HISS+SOC run on CuPtB2 (I-4m2), at 4.5 GPa finished: volume = 12.2 A^3/atom
MACE-MPA-0 (machine-learned potential) run on DyCoSi3 (I4mm) finished: compression modulus = 125 GPa
r2SCAN run on In3Ga2Al2Sb7 (R3m) finished: crystallographic density Dx = 5.201 g/cc, average nearest-neighbor distance = 2.700 Å, unit-cell edge length a = 4.474 Å, cell length c = 76.80 Å, mean bond length between the Sb site and its 4 nearest neighbours = 2.742 Å
PBEsol run on Ca2MgO3 (Immm), at 4.5 GPa (remark: doubtful: two programs disagree under PBEsol) finished: static dielectric constant κ = 21.7
HSE06 run on ZnIr2Sn2 (C2/m) finished: electronic DOS in a window of about ±0.4 eV centered on the Fermi energy = 0.311 states/eV per atom
SevenNet-l3i5 (machine-learned potential) run on CaLaPd (Cmcm) finished: lowest optical phonon frequency at Γ (imaginary shown as negative) = 41.94 cm⁻¹
rVV10 run on ordered Sn0.5Ge0.5O (Pc) finished: highest phonon frequency at q = 0 for the cell used in the calculation = 511.4 cm⁻¹, energy relative to the composition-weighted average of GeO and SnO in their Pca21 forms = -8.858 meV per atom
rVV10 run on 1T-VSe2 (P-3m1), +1.6% biaxial strain in the (0001) plane finished: total magnetic moment per atom = 0.31 μ_B/atom
PBEsol run on MgCuInS3 (Cm) finished: compression modulus = 68 GPa
MACE-MPA-0 (machine-learned potential) run on SrLaTi2O6 (I-42m) finished: volume = 12.3 A^3/atom
PET-OMAD-S (machine-learned potential) run on Al5C3N (P6_3mc), +0.5% uniaxial strain along [11-20] finished: strain energy Es = 0.214 meV per atom, uniaxial stress (tension positive) = 1.228 GPa
HSE06 run on CaWO4 (P2/c), +1.6% biaxial strain in the (100) plane finished: calculated direct band gap = 5.039 eV
r2SCAN run on Y2ScCuAg2O6 (C2) finished: crystallographic density Dx = 5.454 g/cc, average nearest-neighbor distance = 2.032 Å, unit-cell edge length a = 5.909 Å, b = 10.23 Å, cell length c = 6.312 Å, angle between the a and c axes of the conventional cell = 107.4 degrees
vdW-DF-cx run on K4NaLi3S2Se2 (Fmm2) finished: E_f = -1.34 eV/atom
AK13 run on CsCaScF6 (P-6) finished: calculated direct band gap = 6.001 eV
TASK run on MgCdSeS (Cc) finished: hole effective mass (harmonic mean over directions) = 0.695 m_0
PBEsol run on L12 Ni3Al, +2.4% biaxial strain in the (110) plane finished: lowest optical phonon frequency at Γ (imaginary shown as negative) = 195.8 cm⁻¹
GW (G0W0 from HSE06) run on Al2SnSe (I-42d), +3% biaxial strain in the (110) plane finished: calculated direct band gap = 1.550 eV
MACE-MPA-0 (machine-learned potential) run on ordered Hf0.5Ti1.5N (Imma) finished: volume = 13.2 A^3/atom
PET-OMAD-S+D3(BJ) (machine-learned potential) run on ordered AlAs0.4Sb0.6 (I-4m2), -2% biaxial strain in the (001) plane finished: average κL at room temperature = 22.83 W/mK, lattice contribution to the thermal conductivity normal to the c axis at room temperature = 25.50 W/mK, average lattice thermal conductivity of the isotopically pure crystal at room temperature = 23.12 W/mK
vdW-DF-C09 run on ScPd2Zn3 (P4mm) finished: electronic DOS in a window of about ±0.4 eV centered on the Fermi energy = 0.445 states/eV per atom
PBEsol run on Ba2AlInO5 (Fmm2) finished: volume = 15.3 A^3/atom [measured: Ba2AlInO5 (P63/mmc): volume 15.78 Å³/atom (diffraction)]
EAM (force field) run on TaTi2Mo9 (Immm) finished: volume = 16.1 A^3/atom
PET-MAD-S 1.6 (machine-learned potential) run on Na5F4Br (I4/m) finished: volume = 15.3 A^3/atom
r2SCAN+D3(BJ) run on Hf2GeS4Se2 (Cm) finished: lowest optical phonon frequency at Γ (imaginary shown as negative) = 57.41 cm⁻¹
HSE06+D3 run on Kr (Pm-3n) finished: crystallographic density Dx = 2.406 g/cc, average nearest-neighbor distance = 3.981 Å, unit-cell edge length a = 7.735 Å, mean first-shell distance at the Kr site = 4.456 Å [measured: Kr (fcc, Fm-3m): density 3000 kg/m³]
r2SCAN run on ordered SrTe0.25Se0.75 (R-3m) finished: calculated band-gap energy = 2.18 eV
PET-OMat-S (machine-learned potential) run on Ga3AlP2Bi2 (Amm2) finished: volume = 26.7 A^3/atom
SG4 run on Mg5PdIn (P4/mmm) finished: volume = 21.0 A^3/atom
WC run on Pt2PdGa (P4/mmm) finished: E_f = -0.40 eV/atom
PET-OMAD-S (machine-learned potential) run on W2Al2S5O3 (P1) finished: Hill shear modulus = 56.21 GPa, VRH-averaged elastic modulus E = 146.3 GPa, highest phonon frequency at q = 0 for the cell used in the calculation = 808.9 cm⁻¹, energy relative to the composition-weighted average of WAlO4 and WAlS4 in their P21/c forms = 74.97 meV per atom, ν (Hill average) = 0.301, aggregate compressional wave velocity VP = 5.920 km s⁻¹
optB88-vdW run on Lu4S3O4 (Amm2) finished: calculated band-gap energy = 1.91 eV